DFT results

According to r²SCAN, CrC (space group Fm-3m) (+1.6% biaxial strain in the (110) plane, other dimensions held) has a net magnetization of 0.96 μ_B/atom.
According to LDA, tetragonal FePt2Ni (space group #123) ((001) in-plane biaxial strain of -0.5%) has a net magnetization of 1.11 μ_B/atom.
At the SCAN+rVV10 level, hexagonal Mo2VC (space group #194) (fixed Ti2VC cell) shows a net magnetization of 0.21 μ_B/atom.
At the r2SCAN+rVV10 level, L12 CrPd3 (+6.75% shear deformation between [110] and [001]) (remark: not the ground state) shows a net magnetization of 0.79 μ_B/atom.
At the GGA-PBEsol level, hexagonal Ti2Nb3N5 (space group #187) shows a net magnetization of 0.06 μ_B/atom.
According to r2SCAN+SOC, tetragonal KCoO2 (space group #129) (remark: not the ground state) has a net magnetization of 1.00 μ_B/atom.
According to PBEsol+SOC, orthorhombic potassium chromite (KCrO2) (space group #63) has a net magnetization of 0.00 μ_B/atom.
At the AM05 level, trigonal Mg3Mn3Se4Te2 (space group #156) (remark: not the ground state) shows a net magnetization of 1.25 μ_B/atom.
According to PBEsol+SOC, LaMn2Si2 (space group I4/mmm) has a net magnetization of 0.67 μ_B/atom. Experimentally, it has a net moment of 0.688 μB/atom (give or take 0.08, the ferromagnetic component of a canted order, at 3 K, by neutron diffraction, on a powder).
At the GGA-PBEsol level, orthorhombic VPd3Au2 (space group #65) (remark: not the ground state) shows a net magnetization of 0.21 μ_B/atom.
According to rVV10, tetragonal CoIrPt8 (space group #83) has a net magnetization of 0.39 μ_B/atom.
According to LDA, orthorhombic MnIrPtAu (space group #47) (remark: not the ground state) has a net magnetization of 0.92 μ_B/atom.
According to r²SCAN, monoclinic VCu4 (space group #12) (remark: not the ground state) has a net magnetization of 0.00 μ_B/atom.
According to LDA, HfV2S4Se2 (space group P-3m1) has a net magnetization of 0.14 μ_B/atom.
According to AM05, MnCdSe2 (space group R-3m) has a net magnetization of 0.63 μ_B/atom.
At the HSE06+D3(BJ) level, rhombohedral vanadium disulfide (VS2) (space group #160) ([1-100] axis strained by -3.6%, remaining dimensions unchanged) shows a net magnetization of 0.33 μ_B/atom.
At the r2SCAN+SOC level, defect chalcopyrite manganese thiogallate ((001) in-plane biaxial strain of -3%) shows a net magnetization of 0.71 μ_B/atom.
According to HSE, tetragonal FePtAgNi5 (space group #123) has a net magnetization of 0.98 μ_B/atom.
According to r²SCAN, AcCuTeO6 (space group P312) (+2.4% shear strain between [11-20] and [0001]) has a net magnetization of 0.22 μ_B/atom.
At the HSE level, triclinic TiAgF6 (space group #2) shows a net magnetization of 0.12 μ_B/atom.
At the BLYP level, tetragonal Co2FeZn (space group #123) shows a net magnetization of 1.28 μ_B/atom.
According to TPSS, TiCu3 (space group Pm-3m) has a net magnetization of 0.29 μ_B/atom.
According to r²SCAN, triclinic nickel(II) tungstate (NiWO4) (space group #2) (remark: not the ground state; doubtful: two programs disagree under PBEsol) has a net magnetization of 0.33 μ_B/atom.
According to r²SCAN, rhombohedral MnWF6 (space group #148) has a net magnetization of 0.38 μ_B/atom.